First-principles data

When Ag3Cu3N2 (P-4m2, No. 115) ([110] axis strained by +1.5%, remaining dimensions unchanged) is calculated with LDA, the calculated energy gap is 0.42 eV. We ran MACE-MPA-0 (machine-learned potential) on PdTe2 (Pa-3, No. 205) and found that its B0 is 57 GPa. In experiments on PdTe2 (trigonal layered CdI2-type, P-3m1), the bulk modulus is 62.9 GPa (powder, 300 K, high-pressure XRD). We ran HSE06@PBE on ordered AlSe0.75S0.25 (P3m1, No. 156) and found that its calculated Eg (direct) is 3.047 eV. When YScIn2Al2N6 (P3m1, No. 156) (+0.5% axial strain in the [0001] direction) is calculated with PBEsol, the unit cell dimension a is 3.173 angstrom, the c lattice constant is 15.48 angstrom, the ρ is 6.168 g/cm3, the ⟨dNN⟩ is 2.205 angstrom, the minimum first-shell coordination distance d_min of Y is 2.324 angstrom and the maximum first-shell bond length around yttrium is 2.331 angstrom. We ran EAM (force field) on CoAgCu3 (I4mm, No. 107) (under biaxial strain of +0.8% in the (001) plane) and found that its cell volume per atom is 13.2 A^3/atom. We ran LDA on Co2Cu (I4/mcm, No. 140) (remark: doubtful: it includes the strain energy of another functional's geometry) and found that its formation energy is 0.45 eV atom⁻¹. We ran PBE+D3(BJ) on YMoSe3 (P3m1) (+1.2% biaxial strain in the (0001) plane) and found that its unit cell dimension a is 3.992 angstrom, its c lattice constant is 9.439 angstrom, its ρ is 5.376 g/cm3, its ⟨dNN⟩ is 2.560 angstrom, its minimum first-shell coordination distance d_min of Mo is 2.423 angstrom and its maximum first-shell bond length around molybdenum is 2.467 angstrom. We ran SevenNet-0 (machine-learned potential) on CsFeS2 (Immm, No. 71) (under biaxial strain of +1.5% in the (001) plane) and found that its cell volume per atom is 30.0 A^3/atom. Experimentally, unstrained CsFeS2 (Immm) has a volume of 28.79 Å³/atom (diffraction). When Zr2Ti2Hf3Si5 (C2, No. 5) (P = 1.5 GPa) is calculated with r2SCAN, the maximum first-shell bond length around silicon is 3.618 angstrom and the ΔV/V is -1.159 %. When CsTlAs2F12 (P-1) (-3.6% biaxial strain in the (001) plane, other dimensions held) is calculated with PBE (remark: doubtful), the hole conductivity effective mass (directional harmonic mean) is 8.890 m₀. When ordered Hf0.5Ti0.5B (Pmc2_1, No. 26) (+2% axial strain in the [100] direction) is calculated with PET-MAD-S 1.6 (machine-learned potential), the cell volume per atom is 12.0 A^3/atom. When InAlO3 (P6_3/mmc, No. 194) (P = 4.5 GPa) is calculated with PBE+D3, the calculated Eg (direct) is 2.592 eV. We ran r2SCAN on LiAlSn2O6 (P4/mmm, No. 123) and found that its calculated energy gap is 0.20 eV. When K4CdP2 (R-3m, No. 166) (+2% axial strain in the [0001] direction) is calculated with MACE-MPA-0 (machine-learned potential), the energy difference ΔE with respect to the unstrained lattice is 1.734 meV/atom and the tension-positive uniaxial stress is 0.755 GPa. We ran LDA on HfPI (P3m1, No. 156) and found that its hole conductivity effective mass (directional harmonic mean) is 0.742 m₀, its G_Hill is 25.90 GPa, its VRH Young's modulus is 62.51 GPa, its C11 is 106.5 GPa and its C12 is 23.93 GPa. When ordered Si0.5Sn0.5 (P6_3mc, No. 186) is calculated with HSE06, the calculated Eg (direct) is 0.656 eV. We ran r2SCAN on a two-dimensional (2D) nanosheet of WMoS2Se2 and found that its ionization potential is 5.71 eV. When TbMnB3 (Cmcm, No. 63) is calculated with PBE, the unit cell dimension a is 3.367 angstrom, the lattice constant b is 21.40 angstrom and the c lattice constant is 3.102 angstrom. When K2PbBrF6 (Fm-3m, No. 225) is calculated with PET-MAD-S 1.6 (machine-learned potential) (remark: without LO-TO splitting), the highest optical phonon frequency at Γ is 487 cm^-1. When MgZnSi2N4 (Pc, No. 7) (under biaxial strain of +1% in the (001) plane) is calculated with PET-MAD-S 1.6+D3(BJ) (machine-learned potential), the energy difference ΔE with respect to the unstrained lattice is 2.189 meV/atom and the direction-averaged in-plane stress σip (positive for tension) is 3.425 GPa. We ran r2SCAN on ordered InP0.5Sb0.5 (P-4m2, No. 115) (remark: doubtful: so small a gap may close between the k-points) and found that its calculated energy gap is 0.07 eV. When ordered AlP0.5As0.5 (P-4m2, No. 115) is calculated with PBE, the cell volume per atom is 22.1 A^3/atom. When Cs2Rb2Cr2O5 (C2/c, No. 15) is calculated with PBE+U, the largest on-site spin moment is 2.800 μ_B. When LiCa2Co3O6 (Fmmm, No. 69) is calculated with PBE+U, the cell volume per atom is 11.6 A^3/atom.